compound; symmetry; method; result; lab value
Nd2MgMo2O10; P21/c; r2SCAN+rVV10; volume per atom 12.4 A^3/atom; -
Cu4AsO8; R3m, #160; r2SCAN; volume per atom 10.7 A^3/atom; -
AlTlCs2F6; Fm-3m, #225; PBE; E_f -2.94 eV atom⁻¹; -
Al2Co4MnTa; R-3m, #166; r2SCAN; E_f -0.44 eV atom⁻¹; -
HfCu2N2; P-3m1, #164; HSE06; volume per atom 11.0 A^3/atom; -
copper(I) iodide; Pm, #6; vdW-DF-cx; volume per atom 26.3 A^3/atom; CuI (F-43m): volume = 27.74 Å³/atom (diffraction)
UAsTe; I4/mmm, #139; r2SCAN+rVV10; K0 75 GPa; -
MnTl2Cl6; Fm-3m, #225; r2SCAN; volume per atom 25.8 A^3/atom; -